According to PBEsol, Sn3Ge7Si2 [Cm] (under biaxial strain of +2% in the (010) plane) has an atomic volume of 25.5 Å^3/atom.
At the HSE06 level, CaF2 [Fm-3m] (-3% biaxial strain in the (110) plane) shows an atomic volume of 13.2 Å^3/atom. Measurements on unstrained CaF2 (Fm-3m) find a volume of 13.50 Å³/atom (100 K, diffraction).
At the PET-OMat-S (machine-learned potential) level, Rh2Pt4In7Sn [Pm] shows an atomic volume of 21.5 Å^3/atom.
At the r2SCAN level, Hf4VC2N3 [I4mm] shows an atomic volume of 11.3 Å^3/atom.